{"compound": "Y2InGaO6", "space_group": "R3", "system": "at 16 GPa", "method": "r²SCAN", "average volume per atom [Å3/atom]": 11.8}
{"compound": "spinel cadmium gallium oxide", "system": "biaxially strained by -1% in the (001) plane", "method": "MACE-MPA-0 (machine-learned potential)", "average volume per atom [Å3/atom]": 11.8}
{"compound": "hexagonal Mg2Zn", "space_group": "P-6m2", "method": "revPBE", "average volume per atom [Å3/atom]": 20.0}
{"compound": "C15 LaNi2", "expt.": "volume = 16.56 Å³/atom (diffraction)", "method": "PET-OMAD-S (machine-learned potential)", "average volume per atom [Å3/atom]": 15.8}
{"compound": "orthorhombic KLuHf2O6", "space_group": "Amm2", "system": "at 8 GPa", "method": "MACE-MPA-0 (machine-learned potential)", "average volume per atom [Å3/atom]": 13.3}
{"compound": "orthorhombic barium zirconium selenide (BaZrSe3)", "space_group": "Pnma", "method": "GGA-PBEsol", "average volume per atom [Å3/atom]": 26.4}
{"compound": "monoclinic InAl3AsBi3", "space_group": "Cm", "method": "MACE-MPA-0 (machine-learned potential)", "average volume per atom [Å3/atom]": 31.8}
{"compound": "InCuO", "space_group": "Cmme", "method": "GGA-PBE", "average volume per atom [Å3/atom]": 18.8}
{"compound": "orthorhombic BaSrSnZrO6", "space_group": "Pmmm", "method": "r²SCAN", "average volume per atom [Å3/atom]": 14.1}
{"compound": "rhombohedral ordered MnS0.5Se0.5", "space_group": "R-3m", "method": "GGA-PBEsol", "remark": "not the ground state", "average volume per atom [Å3/atom]": 16.3}
{"compound": "MgCdZn2O4", "space_group": "P3m1", "system": "+2.25% uniaxial strain along [11-20]", "method": "SevenNet-0+D3(BJ) (machine-learned potential)", "average volume per atom [Å3/atom]": 13.2}
{"compound": "monoclinic Ti4NbN5", "space_group": "C2/m", "system": "uniaxially strained by +2% along [100]", "method": "GFN1-xTB (tight binding)", "average volume per atom [Å3/atom]": 8.6}
{"compound": "2H-CuAlO2", "space_group": "P63/mmc", "system": "at 10 GPa", "expt.": "CuAlO2 (P63/mmc) at ambient pressure: volume = 9.99 Å³/atom (diffraction)", "method": "SevenNet-0 (machine-learned potential)", "average volume per atom [Å3/atom]": 9.6}
{"compound": "PbSO4", "space_group": "Pmn21", "method": "SevenNet-l3i5 (machine-learned potential)", "average volume per atom [Å3/atom]": 15.8}
{"compound": "3R-tungsten(IV) sulfide", "system": "at 1 GPa", "expt.": "WS2 (R3m) at ambient pressure: volume = 17.74 Å³/atom (diffraction)", "method": "optB88-vdW", "average volume per atom [Å3/atom]": 18.0}
{"compound": "GeSi5", "space_group": "P3m1", "system": "+0.75% biaxial strain in the (0001) plane", "method": "optB88-vdW", "average volume per atom [Å3/atom]": 21.2}
{"compound": "trigonal Ga2AlP2As", "space_group": "P3m1", "system": "biaxially strained by -1.2% in the (0001) plane", "method": "GGA-PBE", "average volume per atom [Å3/atom]": 21.3}
{"compound": "Cs2SnBr6", "space_group": "Fm-3m", "method": "GGA-PBE", "average volume per atom [Å3/atom]": 39.6}
{"compound": "monoclinic HfV2IrO8", "space_group": "C2/m", "method": "PET-OMat-S (machine-learned potential)", "average volume per atom [Å3/atom]": 11.1}
{"compound": "Gd2Pd2In", "space_group": "P4/mbm", "method": "PBE+U", "average volume per atom [Å3/atom]": 23.1}
{"compound": "rhombohedral K4PI", "space_group": "R-3m", "method": "GGA-PBEsol", "average volume per atom [Å3/atom]": 43.1}
{"compound": "Ni2MnGa", "space_group": "Fm-3m", "method": "GGA-PBEsol", "average volume per atom [Å3/atom]": 11.6}
{"compound": "orthorhombic BiGaPAs", "space_group": "Pmm2", "method": "PBE+D3(BJ)", "average volume per atom [Å3/atom]": 27.5}
{"compound": "Ga2Al2N3P", "space_group": "Pm", "method": "PET-MAD-S 1.6 (machine-learned potential)", "average volume per atom [Å3/atom]": 12.8}
{"compound": "baddeleyite-type hafnium(IV) oxide", "expt.": "volume = 11.53 Å³/atom (diffraction)", "method": "r²SCAN", "average volume per atom [Å3/atom]": 11.4}
{"compound": "fluorite-type lutetium dihydride", "system": "biaxially strained by -1% in the (111) plane", "expt.": "unstrained LuH2 (Fm-3m): volume = 10.62 Å³/atom (diffraction)", "method": "GGA-PBE", "average volume per atom [Å3/atom]": 10.3}
{"compound": "Pb2SiGeN4", "space_group": "P3m1", "system": "-1% biaxial strain in the (0001) plane", "method": "PET-OMat-S+D3(BJ) (machine-learned potential)", "average volume per atom [Å3/atom]": 15.3}
{"compound": "orthorhombic PbSiGe2", "space_group": "Pmm2", "system": "uniaxially strained by +1.6% along [100]", "method": "PET-MAD-S 1.6 (machine-learned potential)", "average volume per atom [Å3/atom]": 26.7}
{"compound": "trigonal ordered In0.75Ga0.25Se", "space_group": "P3m1", "system": "uniaxially strained by +0.5% along [0001]", "method": "LDA", "average volume per atom [Å3/atom]": 27.3}
{"compound": "cubic perovskite barium metatitanate", "system": "starting symmetry: Pmmm", "expt.": "volume = 12.86 Å³/atom (diffraction)", "method": "MACE-MPA-0+D3(BJ) (machine-learned potential)", "average volume per atom [Å3/atom]": 12.9}
{"compound": "rhombohedral ordered In0.5Ga0.5AlO3", "space_group": "R3", "system": "biaxially strained by -3% in the (10-10) plane", "method": "MACE-MPA-0 (machine-learned potential)", "average volume per atom [Å3/atom]": 9.7}
{"compound": "monoclinic Lu2Pb2O7", "space_group": "C2/m", "method": "GGA-PBE", "average volume per atom [Å3/atom]": 17.1}